Simulation summary

As measured, Li7SbO6 (R3) has a volume of 9.05 Å³/atom (diffraction). PET-OMAD-S (machine-learned potential) gives Li7SbO6 in R3, No. 146 a volume per atom of 9 A^3/atom.

rev-vdW-DF2 predicts that GaAlB2N4 in P3m1, No. 156 has a volume per atom of 8 A^3/atom.

GGA-PBE predicts that InGaS3 in C2/m, No. 12 ((100) in-plane biaxial strain of +2%) has a volume per atom of 23 A^3/atom.

In experiments on unstrained ZrSiO4 (I41/amd), the volume is 10.95 Å³/atom (diffraction). PET-OMAD-S+D3(BJ) (machine-learned potential) gives ZrSiO4 in I41/amd (-1.5% biaxial strain in the (100) plane) a volume per atom of 11 A^3/atom.

DFT-LDA gives HfSnS2Se2 in P3m1, No. 156 a volume per atom of 23 A^3/atom.

PET-OMat-S (machine-learned potential) predicts that Sr2ZrHfO6 in I4/m, No. 87 ((110) in-plane biaxial strain of +3%) has a volume per atom of 15 A^3/atom.

r2SCAN meta-GGA predicts that Bi2Se in P-3m1, No. 164 ((10-10) in-plane biaxial strain of +2.4%) has a volume per atom of 32 A^3/atom.

GGA-PBE predicts that KSbP2O8 in R-3, No. 148 has a volume per atom of 15 A^3/atom.

DFT-LDA gives ZnPb3O4 in P4mm, No. 99 a volume per atom of 17 A^3/atom.

PET-OMAD-S (machine-learned potential) gives W2MoSi6 in C222 a volume per atom of 13 A^3/atom.

GGA-PBEsol gives LaLuTa2O8 in C2, No. 5 ((100) in-plane biaxial strain of -3.6%) a volume per atom of 12 A^3/atom.

GGA-PBEsol predicts that IrAg2CuAl2 in P-4m2, No. 115 has a volume per atom of 17 A^3/atom.

GGA-PBE predicts that Ga6AlN7 in C2/m, No. 12 has a volume per atom of 10 A^3/atom.

PET-MAD-S 1.6+D3(BJ) (machine-learned potential) gives In2SeS in P-6m2 a volume per atom of 28 A^3/atom.

EAM (force field) gives L12 PdAu3 (+3% axial strain in the [001] direction) a volume per atom of 16 A^3/atom.

r2SCAN meta-GGA gives Heusler MoCo2Ge (remark: doubtful) a volume per atom of 13 A^3/atom.